[GW (G₀W₀@PBEsol)] cubic Hf3N4, substitutional tellurium on the hafnium site (TeHf), 1 in every 24 substituted: theoretical largest gap near E_F = 1.566 eV, theoretical E_LUMO − E_HOMO = 1.566 eV [observed: undoped Hf3N4 (I-43d): band gap = 1.8 eV (at an unstated temperature, by x-ray absorption and emission)]
[DFT (LDA)] NaInTiF6 (#149): theoretical largest gap near E_F = 2.575 eV, theoretical E_LUMO − E_HOMO = 2.575 eV
[HSE12s] Sr3PbTe4 (Pmmm): theoretical largest gap near E_F = 2.193 eV, theoretical E_LUMO − E_HOMO = 2.193 eV
[r2SCAN0] K2Zn3O4 (#15), neutral vacant oxygen site (VO) (site 1 of 2), 36 atoms/cell: theoretical largest gap near E_F = 3.607 eV, theoretical E_LUMO − E_HOMO = 3.607 eV